Calculated properties

With GGA-PBEsol, we obtain for the (110) surface of CoNi3B2 (Fmm2) (7.3 Å film) a density of states within about 0.2 eV of the Fermi level of 0.943 states/eV per atom, a spin polarisation near the Fermi level of -33.31 % and a largest spin moment on one atom of 1.097 μB.
Calculations on a (110) film of CoCuAl2 (about 10 Å thick, with Ni for the outermost Al) with r²SCAN yield a density of states within about 0.2 eV of the Fermi level of 0.537 states/eV per atom, a spin polarisation near the Fermi level of -29.02 % and a largest spin moment on one atom of 1.876 μB.
With GGA-PBE, we obtain for ScAlO3 (R32) a bulk modulus of 199 GPa. Experimentally, ScAlO3 (GdFeO3-type perovskite, Pnma) has a bulk modulus of 218 GPa (isothermal, from high-pressure compression).
Calculations on NiRu3Si8 (Pm-3m) with RPBE (remark: doubtful) yield a density of states within about 0.4 eV of the Fermi level of 0.500 states/eV per atom.
With GGA-PBEsol, we obtain for a (11-20)-oriented surface of KYF4 (R-3m) (8.1 Å film) an electron affinity of 1.13 eV.
Calculations on neutral Zr(Ti) (site 2 of 2) in ordered Zr0.25Ti0.75O2 (Cmmm) (24-atom cell, from the pure elements) with GGA-PBE (remark: doubtful: it includes the strain energy of another functional's geometry) yield a defect formation energy of -0.55 eV.
Calculations on La(Hf) (site 3 of 3) in HfSiC2 (P3m1) (1 in 12) with GGA-PBEsol yield a net spin moment of the cell of 1 μB and a largest spin moment on one atom of 0.308 μB.
With GGA-PBEsol, we obtain for neutral Cu(i) in Mg3Se2Te (P-3m1) (54-atom cell) a largest shift of a host atom of 0.200 Å.
With HSE06, we obtain for a 2D slab of ZrSSe (P-3m1) (2 layers) an electron affinity of 4.97 eV.
With LDA, we obtain for neutral Se(S) in Zr3S2Se4 (P-3m1) (36-atom cell, from the pure elements) (remark: doubtful: it includes the strain energy of another functional's geometry) a defect formation energy of 0.50 eV.
Calculations on neutral W(i) in ordered W0.25Mo0.75Se2 (Pmm2) (24-atom cell) with PBE+D3(BJ) yield a largest shift of a host atom of 1.043 Å.
With GGA-PBEsol, we obtain for a (110)-oriented surface of TaWMo2 (Fm-3m) (4.5 Å film) a work function of 4.52 eV.
Calculations on a (010)-oriented surface of TiTaAl4 (Amm2) (7.9 Å film) with GGA-PBE yield a mean distance to the nearest neighbour of 2.754 Å, a distance between the film's outermost nuclei of 6.238 Å and a shortest distance between two atoms of 2.693 Å.
With HSE06@PBE, we obtain for a (010)-oriented surface of ferroelectric NaNO2 (5.4 Å film) a calculated smallest direct gap of 4.472 eV. Measurements on bulk NaNO2 (Imm2) find an optical gap of 3.14 eV (293.15 K, optical absorption edge).
Calculations on Fe(Ge) in ordered MgGe0.5Si0.5O3 (R3) (1 in 4) with GGA-PBE yield a lattice constant a of 4.896 Å, a lattice constant c of 13.75 Å, a mean distance from the doped site to its 6 nearest neighbours of 1.909 Å and a change in volume per atom of -0.376 %.
Calculations on the (110) surface of Ru2FePb (Fm-3m) (11.0 Å film) with GGA-PBEsol yield a work function of 4.48 eV.
Calculations on Hg(In) in InGaAlP3 (P3m1) (1 in 4) with GGA-PBEsol yield a lattice constant a of 3.930 Å, a lattice constant c of 9.762 Å, a mean distance from the doped site to its 4 nearest neighbours of 2.496 Å and a change in volume per atom of -0.668 %.
With MACE-MPA-0 (machine-learned potential), we obtain for a neutral Li interstitial in rock-salt MgS (Fm-3m) (32-atom cell, S-rich) a defect formation energy of 0.91 eV.
With rev-vdW-DF2, we obtain for Ba(Rb) in body-centered cubic Rb (1 in 32) (remark: doubtful: it includes the strain energy of another functional's geometry) a substitution energy of 0.44 eV.
Calculations on the (001) surface of PtPdTe4 (P21/c) (9.9 Å film) with r²SCAN (remark: doubtful: it includes the strain energy of another functional's geometry) yield a surface energy of 0.26 J/m2.
With MACE-MPA-0 (machine-learned potential), we obtain for a (111)-oriented surface of Al3Ni (Pm-3m) (6.7 Å film) a surface energy of 0.71 J/m2.
With GGA-PBE, we obtain for neutral Si(i) in ordered Ge0.375Si0.625 (Pm) (32-atom cell) a largest shift of a host atom of 0.208 Å.
Calculations on the (11-20) surface of Si2GeSn (R3m) (6.2 Å film, hydrogen-capped) with GGA-PBEsol yield an ionization energy of 4.75 eV.
With HSE06@PBE, we obtain for a (001)-oriented surface of bridgmanite (MgSiO3) (9.5 Å film) a calculated smallest direct gap of 5.472 eV. In the lab, bulk MgSiO3 (enstatite, Pbca) shows a band gap of 8.8 eV (300 K, normal-incidence specular reflectance).
Calculations on a (100)-oriented surface of Mo3B2 (P4/mbm) (12.1 Å film) with GGA-PBE yield a mean distance to the nearest neighbour of 2.139 Å, a distance between the film's outermost nuclei of 10.69 Å and a shortest distance between two atoms of 1.798 Å.
Calculations on a (110)-oriented surface of B1 PbSe (10.9 Å film) with GGA-PBE yield an ionization energy of 4.48 eV.
With mBJ, we obtain for AgMg2GaSe4 (Pmn21) a calculated band gap of 2.69 eV.
Calculations on a (110)-oriented surface of TiPtSi (F-43m) (8.3 Å film) with revPBE (remark: doubtful: the gap is so narrow that the bands may be crossed or inverted) yield a calculated band gap of 0.12 eV.
With GGA-PBE, we obtain for SnHf2SiO8 (Imm2) a density of 7.559 g/cm³, a mean distance to the nearest neighbour of 1.928 Å, a lattice constant a of 6.622 Å, a lattice constant b of 6.728 Å, a lattice constant c of 6.230 Å and a mean distance from Si to its 4 nearest neighbours of 1.814 Å.
Calculations on Cu substituting for Mg in MgZnO2 (P-4m2) (under +2% of biaxial strain in the (001) plane, 1 in 8) with GGA-PBE yield a lattice constant a of 3.350 Å, a lattice constant c of 4.384 Å, a mean distance from the doped site to its 4 nearest neighbours of 2.011 Å and a change in volume per atom of -0.491 %.
Calculations on a neutral S vacancy (site 3 of 3) in Zn4S3Se (P3m1) (32-atom cell, from the pure elements) with LDA yield a defect formation energy of 4.56 eV.
Calculations on MgCdTeSe (I212121) with PET-OMat-S (machine-learned potential) yield a shear modulus (Hill average) of 14.16 GPa, a Young's modulus (Hill average) of 37.87 GPa, a highest zone-centre vibration of the computed cell of 258.0 cm⁻¹, an energy of mixing from MgCdTe2 and MgCdSe2 in the I-42d structure of 14.11 meV/atom, a Poisson's ratio (Hill average) of 0.337 and a longitudinal speed of sound in a polycrystal of 3.582 km/s.